DFT results

BiSc3(BO3)4 (R32, rhombohedral) by DFT (r2SCAN) -> bulk modulus B_0 162 GPa
NaGaSi2O6 (I4_1/a, tetragonal) by DFT (r2SCAN) -> bulk modulus B_0 54 GPa [observed: NaGaSi2O6 (clinopyroxene, C2/c): bulk modulus 122 GPa (300 K)]
Li2InAlTeSe3 (Pc) by r2SCAN+rVV10 -> bulk modulus B_0 36 GPa
Ti3B27O9N25 (P1) by DFT (r2SCAN) -> bulk modulus B_0 113 GPa
V3Ni13Cu2 (Cmmm, orthorhombic) by DFT (r2SCAN) -> bulk modulus B_0 225 GPa
Nb4MoO13 (Pm, monoclinic) by DFT (r2SCAN) -> bulk modulus B_0 149 GPa
Ga12SbAs4P7 (Cm, monoclinic) by r2SCAN+rVV10 -> bulk modulus B_0 81 GPa
Rb4V2O7 (C2/m, monoclinic) by DFT (r2SCAN) -> bulk modulus B_0 34 GPa
CoPt2Cu (P4/mmm, tetragonal) by DFT (r2SCAN) -> bulk modulus B_0 223 GPa
In3SbS2 (Pmn2_1, orthorhombic) by r2SCAN+rVV10 -> bulk modulus B_0 41 GPa
SrSc6Hf7N14 (R-3, rhombohedral) by DFT (r2SCAN) -> bulk modulus B_0 228 GPa
KBa7V4O16TeI (P1) by DFT (r2SCAN) -> bulk modulus B_0 36 GPa
Co16SnSi15 (R3, rhombohedral) by DFT (r2SCAN) -> bulk modulus B_0 235 GPa
CsBa20O20 (P1, triclinic) by r2SCAN+rVV10 -> bulk modulus B_0 69 GPa
MnPd2Cd (P2/m, monoclinic) by DFT (r2SCAN) -> bulk modulus B_0 133 GPa
RaSi2S5 (I-42d, tetragonal) by DFT (r2SCAN) -> bulk modulus B_0 31 GPa
K2Ni7O14 (R-3) by r2SCAN+U+rVV10 -> bulk modulus B_0 69 GPa
LiAlO2 (I41/amd) by DFT (r2SCAN) -> bulk modulus B_0 171 GPa
CsAs2S3 (Imm2, orthorhombic) by r2SCAN+rVV10 -> bulk modulus B_0 8 GPa
Nb12Al4SiC6P (P-6, hexagonal) by DFT (r2SCAN) -> bulk modulus B_0 193 GPa
TlCa2NbO6 (P21/c) by DFT-PBEsol -> bulk modulus B_0 141 GPa
CdGa2Al2SiSb6 (I-42d, tetragonal) by r2SCAN+rVV10 -> bulk modulus B_0 55 GPa
Cs7BaSiAs7S16 (P1, triclinic) by r2SCAN+rVV10 -> bulk modulus B_0 18 GPa
LiYO2 (R-3m) by DFT (r2SCAN) -> bulk modulus B_0 91 GPa
ScHf3N4 (Cmmm, orthorhombic) by DFT (r2SCAN) -> bulk modulus B_0 264 GPa
LaCo9Ge4 (I4/mcm, tetragonal) by DFT (r2SCAN) -> bulk modulus B_0 151 GPa
RbSc13Ti6S32 (P2/m, monoclinic) by DFT-PBEsol -> bulk modulus B_0 21 GPa
Sr2Pt (Fm-3m) by r2SCAN+rVV10 -> bulk modulus B_0 39 GPa
Al23O7 (P3m1, trigonal) by DFT-PBEsol -> bulk modulus B_0 106 GPa
KLi8CuCo5Si5O20 (Cc) by r2SCAN+U -> bulk modulus B_0 83 GPa
NiPd2Te2 (P321) by DFT (r2SCAN) -> bulk modulus B_0 91 GPa
InSbO2F4 (P2_1/c, monoclinic) by r2SCAN+rVV10 -> bulk modulus B_0 53 GPa